Computed values

1. Fe₂PtNi in Cmmm, under biaxial strain of +3% in the (010) plane, other dimensions fixed: DFT-PBEsol average nearest-neighbor distance ⟨d_NN⟩ 2.624 Å, minimum distance from Fe to its nearest neighbors 2.624 Å, distance from iron to the furthest atom in its first coordination sphere 2.686 Å
2. orthorhombic MgSiN₂, -3% isotropic strain within the (100) plane: DFT-PBEsol m_h* (harmonic average over directions) 1.361 m_0, elastic strain energy 21.49 meV/atom, average of the two in-plane principal stresses (tension taken as positive) -10.79 GPa
3. layered perovskite Sr2MoO4 in I4/mmm, at 2 GPa: DFT-PBEsol computed energy band gap 0.00 eV [observed: Sr2MoO4 (I4/mmm) at ambient pressure: band gap 0 eV (a metal, no gap)]
4. BaSr₂O₃ in P3̄m1, -3% strain applied along the [0001] axis: HSE06@PBE computed energy band gap 4.28 eV
5. Sb₂S₃, 2D sheet: SCAN ionization energy 5.66 eV
6. NaTaS₃ in Amm2: DFT (LDA) mean atomic volume 21.2 Å³/atom
7. La₂NF₂Br in P6̄m2: DFT (LDA) ΔE_f -2.96 eV per atom
8. Ti₆AlSiC₄ in P6̄m2, +1% isotropic strain within the (0001) plane: MACE-MPA-0 (machine-learned potential) elastic strain energy 3.274 meV/atom, average of the two in-plane principal stresses (tension taken as positive) 4.166 GPa
9. MoSi2-type AlAu₂, in the unit cell of MnAu₂: DFT-PBEsol (remark: without LO-TO splitting) highest-frequency Γ mode without LO–TO splitting 203 1/cm
10. FeB-type TiSi, -1% strain applied along the [001] axis: DFT (r2SCAN) near-Fermi-level density of states (DOS, window half-width ≈ 0.2 eV) 0.269 states/eV per atom, elastic strain energy 1.441 meV/atom, uniaxial stress (+ tensile, − compressive) -2.965 GPa
11. YAlO3 in R32: MACE-MPA-0 (machine-learned potential) mean atomic volume 11.7 Å³/atom [observed: YAlO3 (P63/mmc): volume 12.34 Å³/atom (diffraction)]
12. BaYNiO₄ in Pnma: PBE+U largest local spin magnetic moment μ_spin 1.410 μ_B